Computed values

When InAuSn (I4/mmm) is calculated with PBEsol, the atomic volume is 23 Å³/atom.
We ran LDA on cubic gallium(III) nitride and found that its atomic volume is 12 Å³/atom. Measurements on GaN (P63mc) find a volume of 11.52 Å³/atom (diffraction).